DFT results

beta-NaFeO2-type magnesium silicon nitride was studied in DSH, where its theoretical widest gap near the Fermi level equals 6.464 eV and its theoretical gap between filled and empty levels equals 6.464 eV. In experiments on it, the band gap is 5.6 eV (wurtzite-type superstructure, orthorhombic, powder, X-ray absorption and emission spectroscopy). Substitutional rhodium on the nickel site (Rh_Ni) (site 1 of 2) in monoclinic Mg2Ni3O8 (C2/m) (site fraction 1/6) was studied in r²SCAN, where its theoretical widest gap near the Fermi level equals 0.424 eV and its theoretical gap between filled and empty levels equals 0.424 eV. A neutral vacant strontium site (Vac_Sr) in monoclinic SrSe2 (C2/c) (24-atom host supercell) was studied in HSE06, where its theoretical widest gap near the Fermi level equals 1.380 eV and its theoretical gap between filled and empty levels equals 0.000 eV. monoclinic Ga3Al3P5As (P2) was studied in r²SCAN, where its theoretical widest gap near the Fermi level equals 1.792 eV and its theoretical gap between filled and empty levels equals 1.792 eV. NaH4AsO5 (P21/m) was studied in r2SCAN+D3(BJ), where its theoretical widest gap near the Fermi level equals 4.805 eV and its theoretical gap between filled and empty levels equals 4.805 eV. cubic trihafnium tetranitride (I-43d) was studied in HSE06, where its theoretical widest gap near the Fermi level equals 1.946 eV and its theoretical gap between filled and empty levels equals 1.946 eV. As measured, Hf3N4 (I-43d) has a band gap of 2.05 eV (soft X-ray absorption and emission spectroscopy). Within DSH, a neutral vacant titanium site (Vac_Ti) in monoclinic Lu2Ti2O7 (lutetium dititanate) (C2/m) (33-atom host supercell) is found to have a theoretical widest gap near the Fermi level of 4.545 eV, a theoretical gap between filled and empty levels of 4.545 eV, a net spin moment of the cell of 4 μB and a largest spin moment on one atom of 0.891 μB. Within TPSSh, a neutral Si vacancy (site 6 of 9) in SnGe2Si13 (Cm) (32-atom cell) (remark: doubtful: the cell, or its vacuum, may be too small for this result) is found to have a theoretical widest gap near the Fermi level of 0.754 eV and a theoretical gap between filled and empty levels of 0.754 eV. A neutral Sn-on-Si antisite (site 2 of 5) in SnSi11 (C222) (48-atom cell) was studied in HSE06, where its theoretical widest gap near the Fermi level equals 0.944 eV and its theoretical gap between filled and empty levels equals 0.944 eV. A neutral aluminum interstitial (Al_i) in monoclinic ordered In0.8Al0.2N (Cm) (30-atom host supercell) was studied in HSE06, where its theoretical widest gap near the Fermi level equals 0.750 eV and its theoretical gap between filled and empty levels equals 0.000 eV. Within HSE06, a neutral gallium-on-scandium antisite (Ga_Sc) in orthorhombic Sc2In2GaN5 (Immm) (30-atom host supercell) is found to have a theoretical widest gap near the Fermi level of 2.036 eV and a theoretical gap between filled and empty levels of 2.036 eV. Within HSE06, substitutional selenium on the sulfur site (Se_S) in tetragonal BeAg2GeS4 (I-4) (dopant: Se, 12.5%) is found to have a theoretical widest gap near the Fermi level of 2.532 eV and a theoretical gap between filled and empty levels of 2.532 eV. Within HSE06, substitutional sulfur on the chlorine site (S_Cl) in monoclinic MgO8Cl2 (P21/c) (site fraction 1/8) is found to have a theoretical widest gap near the Fermi level of 5.455 eV, a theoretical gap between filled and empty levels of 2.535 eV, a net spin moment of the cell of 1 μB and a largest spin moment on one atom of 0.550 μB. Within MS2, a neutral Si vacancy in GeSiO4 (P-421m) (24-atom cell) is found to have a theoretical widest gap near the Fermi level of 2.832 eV and a theoretical gap between filled and empty levels of 0.000 eV. A neutral iron-on-aluminum antisite (Fe_Al) in trigonal FeAlF6 (P-31c) (48-atom host supercell) was studied in DD-PBE0, where its theoretical widest gap near the Fermi level equals 7.671 eV, its theoretical gap between filled and empty levels equals 7.671 eV, its net spin moment of the cell equals 35 μB and its largest spin moment on one atom equals 4.374 μB. A neutral vacant scandium site (Vac_Sc) (site 1 of 2) in tetragonal Y2Sc5InN8 (P4/mmm) (32-atom host supercell) was studied in HSE06 (remark: doubtful: the moment doesn't fit the electron count, so bands are partly filled on this k-mesh), where its theoretical widest gap near the Fermi level equals 0.802 eV, its theoretical gap between filled and empty levels equals 0.000 eV, its net spin moment of the cell equals 1.75 μB and its largest spin moment on one atom equals 0.276 μB.